Calculated properties

Q: What does HSE06 hybrid DFT give for Li4RhO4 (P-1)?
A: The calculated min. direct gap is 1.79 eV.

Task: estimate the HSE06 hybrid DFT result for EuSr₂SbBr₃ (P4/mmm).
Answer: calculated min. direct gap 1.82 eV and calculated band gap including spin-orbit coupling 1.59 eV

Task: estimate the HSE06 hybrid DFT result for WLiRbS₄ (P2₁/m).
Answer: calculated min. direct gap 2.44 eV, calculated band gap including spin-orbit coupling 2.41 eV and calculated direct gap Eg,dir with spin-orbit coupling included 2.43 eV

Q: What does HSE06 hybrid DFT give for ScLa₃O₆ (R3̄)?
A: The calculated min. direct gap is 5.64 eV and the calculated band gap including spin-orbit coupling is 5.63 eV.

Task: estimate the HSE06 hybrid DFT result for C₃H₅N₅O₂ (C2/c).
Answer: calculated min. direct gap 4.55 eV and calculated band gap including spin-orbit coupling 4.55 eV

Task: estimate the HSE06 hybrid DFT result for RhNa₂F₅ (Cmcm).
Answer: calculated min. direct gap 2.97 eV and calculated band gap including spin-orbit coupling 2.85 eV

Q: What does HSE06 hybrid DFT give for fergusonite lutetium tantalate (C2/c)?
A: The calculated min. direct gap is 5.90 eV, the calculated band gap including spin-orbit coupling is 5.74 eV and the calculated direct gap Eg,dir with spin-orbit coupling included is 5.88 eV.

Task: estimate the HSE06 hybrid DFT result for orthorhombic VO(SO₄)·5H₂O.
Answer: calculated min. direct gap 4.90 eV

Task: estimate the HSE06 hybrid DFT result for Bi2Po2S (R-3m).
Answer: calculated min. direct gap 0.32 eV and calculated band gap including spin-orbit coupling 0.00 eV

Q: What does HSE06 hybrid DFT give for ThCu₂Bi₂O₄Te₂ (I4/mmm)?
A: The calculated min. direct gap is 0.67 eV, the calculated band gap including spin-orbit coupling is 0.06 eV and the calculated direct gap Eg,dir with spin-orbit coupling included is 0.08 eV.

Task: estimate the HSE06 hybrid DFT result for CrCuSrSe₃ (Cmcm).
Answer: calculated min. direct gap 0.66 eV

Task: estimate the HSE06 hybrid DFT result for ZnBa₂TeSe₅ (Cmc2₁).
Answer: calculated min. direct gap 0.82 eV, calculated band gap including spin-orbit coupling 0.68 eV and calculated direct gap Eg,dir with spin-orbit coupling included 0.70 eV

Q: What does HSE06 hybrid DFT give for CeLaRb₂O₄ (P2/m)?
A: The calculated min. direct gap is 2.46 eV.

Q: What does HSE06 hybrid DFT give for C8H14CdO12 (P-1)?
A: The calculated min. direct gap is 4.58 eV and the calculated band gap including spin-orbit coupling is 4.55 eV.

Task: estimate the HSE06 hybrid DFT result for U₂Cs₃SCl₁₀ (I4/mmm).
Answer: calculated min. direct gap 1.14 eV

Q: What does HSE06 hybrid DFT give for RbNi(CN)2Br (I4/mmm)?
A: The calculated min. direct gap is 3.83 eV.

Task: estimate the GW (G₀W₀@r2SCAN) result for vacancy-ordered double perovskite cesium chloroplatinate.
Answer: calculated min. direct gap 4.48 eV, VBM quasiparticle weight Z 0.78, Z(CBM) 0.80, calculated band gap including spin-orbit coupling 4.32 eV and calculated direct gap Eg,dir with spin-orbit coupling included 4.32 eV
When Cs2PtCl6 (Fm-3m) is measured, the optical gap is 2.16 eV (powder).

Q: What does HSE06 hybrid DFT give for Ta₂Ac₅O₁₂ (C2/m)?
A: The calculated min. direct gap is 1.76 eV.

Task: estimate the HSE06 hybrid DFT result for CoMgGe₂O₆ (P2₁/c).
Answer: calculated min. direct gap 3.35 eV

Task: estimate the r2SCAN+rVV10 result for YAgTl₂Cl₆ (P2₁/c).
Answer: calculated min. direct gap 3.98 eV and calculated band gap including spin-orbit coupling 3.70 eV

Q: What does HSE06 hybrid DFT give for MnPbRbCl₅ (C2/c)?
A: The calculated min. direct gap is 4.71 eV and the calculated band gap including spin-orbit coupling is 4.00 eV.

Q: What does HSE06 hybrid DFT give for C₄H₂O₄ (P2₁/m)?
A: The calculated min. direct gap is 4.35 eV and the calculated band gap including spin-orbit coupling is 4.11 eV.

Task: estimate the HSE06 hybrid DFT result for PdBaTe (P6₃/mmc).
Answer: calculated min. direct gap 0.83 eV, calculated band gap including spin-orbit coupling 0.55 eV and calculated direct gap Eg,dir with spin-orbit coupling included 0.74 eV

Task: estimate the HSE06 hybrid DFT result for BaCa2(CO3)2F2 (Cmcm).
Answer: calculated min. direct gap 6.85 eV and calculated band gap including spin-orbit coupling 6.77 eV